Experiment gives PbTiO3 (P4mm) a volume of 12.68 Å³/atom (298 K, diffraction). When tetragonal lead titanate is calculated with BLYP, the volume per atom is 14.9 A^3/atom. We ran PET-OMat-S (machine-learned potential) on Nb$_{2}$SeS (Pmm2) (3 + 3 superlattice) and found that its volume per atom is 17.0 A^3/atom. We ran SevenNet-l3i5 (machine-learned potential) on Ni$_{2}$Co$_{2}$VTaSi$_{6}$ (Pm) (1 + 1 superlattice) and found that its volume per atom is 13.7 A^3/atom. We ran PET-OMAD-S (machine-learned potential) on Cd$_{2}$SeS (P3m1) (2 + 2 superlattice) and found that its volume per atom is 26.4 A^3/atom.